Relaxed structures from a DFT study of Ag on Zn's site in ZnO (P63mc)

They can include metastable forms, forms that only their symmetry keeps from distorting, and reference structures, such as a clean host or a free molecule. Many lattices were held, and may come from another functional.

A supercell with the defect (1 Ag, 36 O and 35 Zn atoms, charge -1), relaxed in r2SCAN:
72
Lattice="9.7223 0 0 4.8612 8.4198 0 0 0 10.4402" pbc="T T T"
Zn 4.865 4.68 0.004
Ag 9.732 1.875 0.206
O 3.242 1.87 1.979
O 6.475 1.87 1.98
O 4.859 4.676 1.985
O 8.097 4.679 1.979
O 11.343 4.679 1.979
O 6.48 7.478 1.979
O 9.72 7.483 1.967
O 12.959 7.478 1.98
O 9.719 1.869 2.462
Zn 1.659 0.908 2.648
Zn 4.858 0.929 2.593
Zn 8.056 0.908 2.649
Zn 3.233 3.738 2.6
Zn 6.482 3.738 2.601
Zn 9.719 3.788 2.648
Zn 8.103 6.548 2.593
Zn 11.335 6.549 2.593
Zn 4.858 6.55 2.601
O 1.67 0.91 4.641
O 4.864 0.931 4.572
O 8.058 0.91 4.642
O 3.25 3.749 4.579
O 6.478 3.748 4.579
O 9.725 3.798 4.642
O 4.864 6.543 4.579
O 8.111 6.555 4.572
O 11.339 6.555 4.572
Zn 9.726 1.874 5.103
Zn 3.265 1.882 5.226
Zn 6.464 1.882 5.227
Zn 4.865 4.68 5.228
Zn 8.088 4.695 5.226
Zn 11.364 4.695 5.226
Zn 6.488 7.464 5.226
Zn 9.726 7.487 5.225
Zn 12.963 7.465 5.227
O 9.72 1.869 7.116
O 3.261 1.884 7.188
O 6.457 1.884 7.189
O 4.859 4.675 7.203
O 8.075 4.688 7.188
O 11.365 4.688 7.188
O 6.477 7.455 7.188
O 9.72 7.482 7.202
O 12.963 7.456 7.189
Zn 1.606 0.939 7.771
Zn 8.111 0.94 7.775
Zn 3.236 3.738 7.841
Zn 6.48 3.739 7.841
Zn 9.719 3.726 7.771
Zn 4.858 6.547 7.841
Zn 4.858 0.934 7.857
Zn 8.098 6.545 7.857
Zn 11.341 6.546 7.857
O 1.804 0.832 9.683
O 7.928 0.835 9.687
O 9.725 3.952 9.684
O 4.865 0.942 9.824
O 3.253 3.749 9.818
O 6.475 3.749 9.818
O 4.864 6.54 9.818
O 8.1 6.547 9.824
O 11.35 6.548 9.824
Zn 3.233 1.871 10.428
Zn 6.498 1.871 10.429
Zn 8.113 4.67 10.428
Zn 11.339 4.671 10.429
Zn 6.481 7.497 10.428
Zn 9.726 7.486 10.412
Zn 12.971 7.498 10.429

A supercell with the defect (1 Ag, 96 O and 95 Zn atoms, charge -1), relaxed in r2SCAN:
192
Lattice="12.9631 0 0 6.4815 11.2264 0 0 0 15.6603" pbc="T T T"
Zn 6.482 1.881 0.007
Zn 4.862 4.678 0.002
Zn 8.103 4.678 0.002
Zn 6.482 7.485 0.002
Zn 9.716 7.48 0.007
Zn 16.212 7.48 0.007
Ag 12.964 1.872 0.156
O 3.252 1.871 1.986
O 6.481 1.876 1.992
O 9.71 1.871 1.986
O 4.86 4.677 1.987
O 8.102 4.677 1.987
O 11.335 4.687 1.986
O 14.59 4.687 1.986
O 6.481 7.485 1.987
O 9.717 7.481 1.992
O 12.962 7.483 1.978
O 16.208 7.481 1.992
O 8.107 10.28 1.986
O 11.342 10.291 1.978
O 14.583 10.291 1.978
O 17.818 10.28 1.986
O 12.962 1.871 2.431
Zn 1.658 0.912 2.641
Zn 4.865 0.932 2.608
Zn 8.096 0.932 2.608
Zn 11.303 0.912 2.641
Zn 3.234 3.738 2.61
Zn 6.481 3.744 2.611
Zn 9.727 3.738 2.61
Zn 12.962 3.786 2.641
Zn 4.863 6.547 2.611
Zn 8.099 6.547 2.611
Zn 11.342 6.554 2.608
Zn 14.583 6.554 2.608
Zn 6.481 9.361 2.61
Zn 9.726 9.352 2.608
Zn 12.962 9.355 2.596
Zn 16.198 9.352 2.608
O 1.666 0.91 4.644
O 4.871 0.934 4.591
O 8.093 0.934 4.591
O 11.299 0.91 4.644
O 3.247 3.746 4.596
O 6.482 3.744 4.593
O 9.718 3.746 4.596
O 12.964 3.794 4.644
O 4.863 6.548 4.593
O 8.101 6.548 4.593
O 11.34 6.558 4.591
O 14.587 6.558 4.591
O 6.482 9.35 4.596
O 9.729 9.349 4.591
O 16.198 9.349 4.591
O 12.964 9.356 4.582
Zn 12.964 1.872 5.108
Zn 3.259 1.877 5.231
Zn 6.482 1.874 5.22
Zn 9.706 1.877 5.231
Zn 4.865 4.68 5.221
Zn 8.1 4.68 5.221
Zn 11.331 4.691 5.231
Zn 14.597 4.691 5.231
Zn 6.482 7.482 5.221
Zn 9.721 7.484 5.22
Zn 12.964 7.487 5.214
Zn 16.207 7.484 5.22
Zn 8.107 10.274 5.231
Zn 11.346 10.29 5.214
Zn 14.582 10.29 5.214
Zn 17.821 10.274 5.231
O 12.962 1.871 7.141
O 3.252 1.875 7.211
O 6.481 1.873 7.2
O 9.709 1.875 7.211
O 4.867 4.681 7.2
O 8.095 4.681 7.2
O 11.332 4.686 7.211
O 14.592 4.686 7.211
O 6.481 7.476 7.2
O 9.719 7.482 7.2
O 12.962 7.488 7.196
O 16.205 7.482 7.2
O 8.104 10.278 7.211
O 11.346 10.288 7.196
O 14.579 10.288 7.196
O 17.821 10.278 7.211
Zn 1.608 0.941 7.788
Zn 4.865 0.93 7.832
Zn 8.096 0.93 7.832
Zn 11.353 0.941 7.788
Zn 3.247 3.745 7.827
Zn 6.481 3.741 7.837
Zn 9.715 3.745 7.827
Zn 12.962 3.729 7.788
Zn 4.86 6.548 7.837
Zn 8.102 6.548 7.837
Zn 11.344 6.555 7.832
Zn 14.581 6.555 7.832
Zn 6.481 9.347 7.827
Zn 9.728 9.353 7.832
Zn 12.962 9.355 7.837
Zn 16.196 9.353 7.832
O 1.622 0.936 9.775
O 4.869 0.93 9.807
O 8.095 0.93 9.807
O 11.343 0.936 9.775
O 3.25 3.747 9.8
O 6.482 3.742 9.815
O 9.715 3.747 9.8
O 12.964 3.743 9.775
O 4.862 6.549 9.815
O 8.103 6.549 9.815
O 11.345 6.559 9.807
O 14.583 6.559 9.807
O 6.482 9.346 9.8
O 9.732 9.353 9.807
O 12.964 9.356 9.814
O 16.196 9.353 9.807
Zn 3.24 1.871 10.414
Zn 9.724 1.871 10.414
Zn 12.964 1.872 10.407
Zn 11.345 4.678 10.414
Zn 14.583 4.678 10.414
Zn 8.103 10.293 10.414
Zn 17.825 10.293 10.414
Zn 6.482 1.87 10.451
Zn 4.862 4.678 10.451
Zn 8.103 4.678 10.451
Zn 6.482 7.485 10.451
Zn 9.725 7.486 10.451
Zn 12.964 7.485 10.453
Zn 16.203 7.486 10.451
Zn 11.344 10.291 10.453
Zn 14.584 10.291 10.453
O 3.252 1.881 12.382
O 6.481 1.87 12.424
O 9.709 1.881 12.382
O 12.962 1.871 12.379
O 4.863 4.679 12.427
O 8.099 4.679 12.427
O 11.327 4.683 12.382
O 14.598 4.683 12.382
O 6.481 7.481 12.427
O 9.722 7.484 12.424
O 12.962 7.483 12.428
O 16.202 7.484 12.424
O 8.099 10.275 12.382
O 11.341 10.291 12.428
O 14.584 10.291 12.428
O 17.826 10.275 12.382
Zn 1.619 0.935 13.019
Zn 11.342 0.935 13.019
Zn 3.231 3.736 13.045
Zn 9.73 3.736 13.045
Zn 12.962 3.741 13.019
Zn 6.481 9.364 13.045
Zn 4.849 0.941 13.06
Zn 8.113 0.941 13.06
Zn 6.481 3.738 13.056
Zn 4.857 6.55 13.056
Zn 8.104 6.55 13.056
Zn 11.342 6.535 13.06
Zn 14.582 6.535 13.06
Zn 9.71 9.362 13.06
Zn 12.962 9.355 13.064
Zn 16.214 9.362 13.06
O 1.833 0.814 14.923
O 11.131 0.814 14.923
O 12.964 3.988 14.923
O 4.892 0.939 15.033
O 8.072 0.939 15.033
O 3.252 3.749 15.027
O 9.712 3.749 15.027
O 6.482 3.75 15.037
O 4.868 6.546 15.037
O 8.096 6.546 15.037
O 11.326 6.574 15.033
O 14.602 6.574 15.033
O 6.482 9.344 15.027
O 9.736 9.328 15.033
O 16.192 9.328 15.033
O 12.964 9.356 15.041
Zn 12.964 7.475 15.647
Zn 11.335 10.297 15.647
Zn 14.593 10.297 15.647
Zn 3.251 1.874 15.657
Zn 9.714 1.874 15.657
Zn 11.337 4.685 15.657
Zn 14.591 4.685 15.657
Zn 8.105 10.282 15.657
Zn 17.823 10.282 15.657

A supercell with the defect (1 Ag, 36 O and 35 Zn atoms, charge -1), relaxed in HSE06 with r2SCAN's correction to the forces for the k-mesh:
72
Lattice="9.7644 0 0 4.8822 8.4562 0 0 0 10.4873" pbc="T T T"
Zn 4.886 4.7 0.002
Ag 9.762 1.882 0.143
O 3.256 1.878 1.993
O 6.505 1.878 1.993
O 4.881 4.696 1.994
O 8.134 4.699 1.993
O 11.392 4.699 1.993
O 6.51 7.512 1.993
O 9.763 7.515 1.98
O 13.016 7.512 1.993
O 9.763 1.877 2.413
Zn 4.88 0.934 2.607
Zn 3.249 3.754 2.613
Zn 6.511 3.754 2.612
Zn 4.88 6.579 2.612
Zn 8.138 6.577 2.607
Zn 11.386 6.577 2.607
Zn 1.656 0.919 2.658
Zn 8.104 0.919 2.659
Zn 9.762 3.791 2.659
O 4.885 0.935 4.596
O 3.264 3.763 4.602
O 6.505 3.763 4.601
O 4.885 6.571 4.601
O 8.145 6.582 4.596
O 11.389 6.582 4.596
O 1.668 0.918 4.661
O 8.101 0.919 4.661
O 9.767 3.805 4.661
Zn 3.275 1.888 5.247
Zn 6.495 1.888 5.247
Zn 9.768 1.882 5.156
Zn 8.125 4.712 5.247
Zn 11.409 4.712 5.247
Zn 6.515 7.5 5.248
Zn 9.768 7.519 5.248
Zn 13.02 7.5 5.247
Zn 4.885 4.7 5.25
O 3.275 1.893 7.218
O 6.487 1.893 7.218
O 9.763 1.878 7.172
O 4.881 4.696 7.236
O 8.111 4.708 7.219
O 11.415 4.708 7.218
O 6.505 7.488 7.219
O 9.763 7.515 7.236
O 13.02 7.489 7.218
Zn 1.621 0.94 7.82
Zn 8.139 0.94 7.819
Zn 9.762 3.751 7.818
Zn 4.88 0.94 7.89
Zn 3.251 3.755 7.874
Zn 6.509 3.755 7.874
Zn 4.88 6.576 7.874
Zn 8.133 6.574 7.89
Zn 11.392 6.574 7.89
O 1.82 0.831 9.738
O 7.945 0.829 9.737
O 9.767 3.982 9.737
O 4.884 0.945 9.866
O 3.265 3.765 9.863
O 6.504 3.765 9.863
O 4.884 6.569 9.863
O 8.136 6.577 9.866
O 11.396 6.577 9.866
Zn 3.251 1.879 10.478
Zn 6.517 1.878 10.478
Zn 8.146 4.697 10.478
Zn 11.389 4.696 10.478
Zn 6.512 7.526 10.478
Zn 9.767 7.519 10.462
Zn 13.022 7.524 10.478

A supercell with the defect (1 Ag, 36 O and 35 Zn atoms, charge -1), relaxed in PBEsol with r2SCAN's correction to the forces for the k-mesh:
72
Lattice="9.708 0 0 4.854 8.4074 0 0 0 10.449" pbc="T T T"
Zn 4.858 4.674 0.005
Ag 9.712 1.872 0.229
O 3.239 1.867 1.977
O 6.463 1.867 1.977
O 4.851 4.668 1.984
O 8.083 4.672 1.977
O 11.327 4.672 1.977
O 6.47 7.465 1.977
O 9.705 7.471 1.969
O 12.94 7.465 1.977
O 9.705 1.866 2.455
Zn 1.658 0.905 2.645
Zn 4.85 0.926 2.599
Zn 8.042 0.905 2.645
Zn 3.229 3.731 2.605
Zn 6.472 3.731 2.605
Zn 9.704 3.784 2.645
Zn 4.85 6.54 2.605
Zn 8.09 6.538 2.599
Zn 11.318 6.538 2.599
O 1.665 0.911 4.638
O 4.857 0.93 4.575
O 8.049 0.911 4.638
O 3.245 3.743 4.581
O 6.469 3.743 4.581
O 9.711 3.79 4.638
O 4.857 6.534 4.581
O 8.099 6.545 4.575
O 11.323 6.545 4.575
Zn 9.712 1.872 5.114
Zn 3.259 1.879 5.232
Zn 6.457 1.879 5.232
Zn 4.858 4.674 5.233
Zn 8.078 4.687 5.232
Zn 11.346 4.687 5.232
Zn 6.479 7.456 5.232
Zn 9.712 7.476 5.232
Zn 12.945 7.456 5.232
O 9.705 1.866 7.122
O 3.253 1.879 7.193
O 6.449 1.879 7.193
O 4.851 4.668 7.206
O 8.065 4.679 7.193
O 11.345 4.679 7.193
O 6.468 7.446 7.193
O 12.942 7.446 7.193
O 9.705 7.471 7.207
Zn 1.601 0.938 7.786
Zn 8.099 0.938 7.786
Zn 3.231 3.733 7.847
Zn 6.469 3.733 7.847
Zn 9.704 3.718 7.786
Zn 4.85 6.537 7.847
Zn 4.85 0.932 7.865
Zn 8.085 6.535 7.865
Zn 11.323 6.535 7.865
O 1.782 0.844 9.699
O 7.932 0.844 9.699
O 9.711 3.925 9.699
O 4.857 0.942 9.831
O 3.248 3.744 9.823
O 6.466 3.744 9.823
O 4.857 6.531 9.823
O 8.088 6.539 9.831
O 11.334 6.539 9.831
Zn 3.224 1.87 10.438
Zn 6.491 1.87 10.438
Zn 8.103 4.661 10.438
Zn 11.321 4.661 10.438
Zn 6.469 7.491 10.438
Zn 9.712 7.476 10.425
Zn 12.955 7.491 10.438
